First-principles data

trigonal Nb1 Pt2 S1 Se5 (P3m1, No. 156) by HSE06 hybrid DFT → computed electronic band gap 0.00 eV
tetragonal Al1 B1 N2 (P-4m2, No. 115), +1.5% biaxial strain in the (110) plane by TM → computed smallest direct gap 3.055 eV
tetragonal Ba1 Pd1 Si2 Sn1 (I4mm, No. 107), +4.5% shear strain between [001] and [110] by r2SCAN meta-GGA (remark: without LO-TO splitting) → top zone-centre optical mode 282 cm^-1
orthorhombic Cu1 Ru2 W1 (Pmmm, No. 47) by HSE06 hybrid DFT → heat of formation 0.04 eV per atom
tetragonal Ag1 Y3 Zn2 (P4/mmm, No. 123) by AM05 → heat of formation -0.34 eV per atom
chalcopyrite magnesium silicon arsenide (I-42d, No. 122) by HSE06 hybrid DFT → computed electronic band gap 1.84 eV [measured: band gap 1.83 eV]
CsRbAg2BrCl3 (Cm) by HSE06 hybrid DFT → computed electronic band gap 3.63 eV
tetragonal Al1 Au1 Zn2 (I-4m2, No. 119) by HSE06 hybrid DFT → minimum optical phonon frequency ω$_{min}$ at the Γ point (imaginary modes negative) 97.29 cm^-1
trigonal Al2 C1 N1 Sc4 (P-3m1, No. 164) by DFT (PBEsol) → heat of formation -0.84 eV per atom
monoclinic Ag2 B2 S2 Se1 Te1 (C2, No. 5) by DFT (PBEsol) → minimum optical phonon frequency ω$_{min}$ at the Γ point (imaginary modes negative) 48.90 cm^-1, ⟨ε$_{∞}$⟩ 10.21, static refractive index n(0) averaged over directions 3.195
hexagonal aluminum antimonide (P6$_{3}$/mmc, No. 194), -2% biaxial strain in the (0001) plane by HSEsol (remark: without LO-TO splitting) → top zone-centre optical mode 231 cm^-1 [measured: unstrained AlSb (F-43m): highest zone-centre phonon 319 cm⁻¹ (infrared reststrahlen reflectivity)]
InGaMgO4 (Imma) by HSE06 hybrid DFT → computed electronic band gap 3.91 eV
orthorhombic Ag1 Cu3 La2 (Pmm2, No. 25) by SCAN+rVV10 (remark: doubtful: it includes the strain energy of another functional's geometry) → heat of formation -0.23 eV per atom
tetragonal Al1 Ba1 Ga2 Zn1 (I-4m2, No. 119) by r2SCAN meta-GGA → resistivity ρ at 300 K 27.0 μΩ·cm
TaNbGa2 (Pm) by DFT (PBEsol) → computed electronic band gap 0.00 eV
monoclinic Cd3 Se3 Te1 Zn1 (Cm, No. 8), at 3 GPa by HSE06 hybrid DFT → lattice parameter a 15.80 angstrom, lattice constant b 4.245 angstrom, unit-cell edge length c 7.388 angstrom, volumetric mass density 5.808 g/cm³, mean nearest-neighbour distance 2.552 angstrom, shortest Se nearest-neighbour distance 2.452 angstrom
tetragonal Ga1 O2 Te1 Y1 (P4mm, No. 99) by DFT-LDA → volume per atom 17.5 Å3/atom
BaMg2N2 (P-3m1) by DFT (PBEsol) → average lattice thermal conductivity at room temperature 4.805 W/mK, in-plane (⊥ c) lattice thermal conductivity at room temperature 5.623 W/mK, lattice thermal conductivity κ$_{L}$ along c at room temperature 3.168 W/mK, κ$_{l}$,avg (300 K, no isotope scattering) 4.853 W/mK
orthorhombic Cd3 Mg1 Se4 (Pmm2, No. 25) by DFT (PBEsol) (remark: without LO-TO splitting) → top zone-centre optical mode 280 cm^-1
orthorhombic Al1 Nb1 O6 Sn2 (Pmm2, No. 25) by DFT (PBEsol) (remark: doubtful: it relaxed to a cell whose proportions differ from the given one's by over 8%) → effective mass of electrons 0.91 m_e
monoclinic Mg2 O3 Ta1 (C2/m, No. 12) by HSE06 hybrid DFT → heat of formation -2.00 eV per atom
tetragonal Al1 Mg4 Sn1 (P4/mmm, No. 123) by DFT (PBEsol) (remark: without LO-TO splitting) → top zone-centre optical mode 274 cm^-1
Ba2MnZn2Sb2O2 (I4/mmm) by r2SCAN meta-GGA → computed electronic band gap 0.00 eV
orthorhombic Mg1 S1 Se1 Zn1 (Pmm2, No. 25) by r2SCAN meta-GGA → lattice parameter a 3.982 angstrom, lattice constant b 4.016 angstrom, unit-cell edge length c 5.678 angstrom, volumetric mass density 3.671 g/cm³, mean nearest-neighbour distance 2.412 angstrom, shortest Zn nearest-neighbour distance 2.374 angstrom
tetragonal Al1 Co1 Ge1 (P4/nmm, No. 129) by PET-OMat-S (machine-learned potential) → K$_{0}$ 120 GPa
cubic Cu4 Ir1 Ta1 (F-43m, No. 216) by HSE06 hybrid DFT → heat of formation -0.14 eV per atom
orthorhombic Sn1 Ta1 V2 (Cmcm, No. 63) by DFT (PBEsol) → computed electronic band gap 0.00 eV
Hf2MoPd (P4/mmm) by HSE06 hybrid DFT → minimum optical phonon frequency ω$_{min}$ at the Γ point (imaginary modes negative) 68.31 cm^-1
rhombohedral IGZO (R3m, No. 160), at 4 GPa by PBEsol on HSE06 bands + SOC → direction-averaged μ$_{e}$ at room temperature 325.9 cm²/Vs, basal-plane component of the electron mobility tensor at room temperature 345.4 cm²/Vs, c-axis electron mobility at room temperature 286.8 cm²/Vs [measured: InGaZnO4 (amorphous): electron mobility 10 cm²/(V s) (Hall mobility, low-quality film (low laser fluence), annealed at 400 C), electron mobility 15 cm²/(V s) (Hall mobility, high-quality film, as deposited, 3-5e19 carriers per cm3), electron mobility 2.5 cm²/(V s) (Hall mobility, low-quality film (low laser fluence), as deposited, 3-5e19 carriers per cm3)]
tetragonal Ca1 Mo2 O4 (I4$_{1}$/amd, No. 141), +3.6% uniaxial strain along [100], other dimensions held by HSE06 hybrid DFT → minimum optical phonon frequency ω$_{min}$ at the Γ point (imaginary modes negative) -88.93 cm^-1
orthorhombic Ir1 Mn1 Ni1 V1 (Pmmm, No. 47) by PBEsol+SOC (remark: doubtful) → density of states within about 0.2 eV of the Fermi energy 0.954 states/eV per atom, maximum local spin moment 2.470 μB, largest magnitude of the atomic orbital moment μ$_{L}$ 0.033 μB
NbTiB4 (P6/mmm) by DFT (PBEsol) → computed electronic band gap 0.00 eV